1. CsGaBiH in No. 156: HISS+SOC (remark: doubtful: the k-mesh, or the interpolation on it, may be too coarse) cell volume per atom 30 Å³ per atom
2. Ni2InBi3 in No. 132: r2SCAN cell volume per atom 23 Å³ per atom
3. MoAl in No. 129: LDA cell volume per atom 15 Å³ per atom
4. Zr8CN2 in No. 12: r2SCAN cell volume per atom 18 Å³ per atom
5. Hf4NbMoC6 in Amm2: HSE06 cell volume per atom 12 Å³ per atom
6. Cu12GaGe3 in No. 42: PET-OMAD-S (machine-learned potential) cell volume per atom 12 Å³ per atom
7. Zr4AsSe5 in No. 12: PBEsol cell volume per atom 23 Å³ per atom
8. Ni2AgCu5 in Pmm2: r2SCAN cell volume per atom 12 Å³ per atom
9. Ba2Pd6SiAs in No. 166: PBEsol cell volume per atom 21 Å³ per atom
10. Nb2FePtSn2 in No. 122: MACE-MPA-0 (machine-learned potential) cell volume per atom 19 Å³ per atom
11. LiC12 in P6/mmm: rev-vdW-DF2 cell volume per atom 9 Å³ per atom
12. MgCdZnSeS2 in No. 5: PET-OMat-S (machine-learned potential) cell volume per atom 24 Å³ per atom
13. ScNi2Cu4 in No. 139: PET-OMat-S (machine-learned potential) cell volume per atom 13 Å³ per atom
14. Ca6AuAg in No. 139: PET-OMAD-S (machine-learned potential) cell volume per atom 32 Å³ per atom
15. Pb2UCoO6 in No. 225: PBEsol (remark: doubtful) cell volume per atom 14 Å³ per atom
16. YAgSSe in No. 4: MACE-MPA-0+D3(BJ) (machine-learned potential) cell volume per atom 22 Å³ per atom
17. InGaAl2B2P6 in No. 1: r2SCAN cell volume per atom 18 Å³ per atom
18. AlGa3Sb2As2 in Amm2: HSE06 (remark: doubtful: two programs disagree under PBEsol) cell volume per atom 27 Å³ per atom
19. IrPd5 in No. 38: PBEsol cell volume per atom 14 Å³ per atom
20. SrZnO2 in No. 62: HSE06 cell volume per atom 14 Å³ per atom [lab value: volume = 13.90 Å³/atom (diffraction)]
21. Pb5SSe2Te2 in No. 12: PBEsol (remark: doubtful: it relaxed to a cell whose proportions differ from the given one's by over 8%) cell volume per atom 30 Å³ per atom
22. CsIBr2 in No. 166: r2SCAN cell volume per atom 41 Å³ per atom
23. Mg6Zr3Sc5 in No. 38: r2SCAN cell volume per atom 23 Å³ per atom
24. CuCdGaS3 in Cm: HSE06 cell volume per atom 21 Å³ per atom
25. Mg3Hg2Se5 in No. 119: PET-OMAD-S (machine-learned potential) cell volume per atom 27 Å³ per atom
26. Hf3CoGe2 in No. 62: PBEsol cell volume per atom 17 Å³ per atom
27. TiZr4In in No. 10: HSE06 cell volume per atom 22 Å³ per atom
28. BaAlSnH in P3m1: r2SCAN cell volume per atom 24 Å³ per atom
29. Ti2Co2Cu2GaAl in No. 115: PET-OMat-S (machine-learned potential) cell volume per atom 13 Å³ per atom
30. MgCd2S2Se in No. 8: PBE0-1/3 cell volume per atom 25 Å³ per atom
31. Sr2MgZn in No. 123: r2SCAN cell volume per atom 33 Å³ per atom
32. V10Co in No. 12: SevenNet-l3i5 (machine-learned potential) cell volume per atom 13 Å³ per atom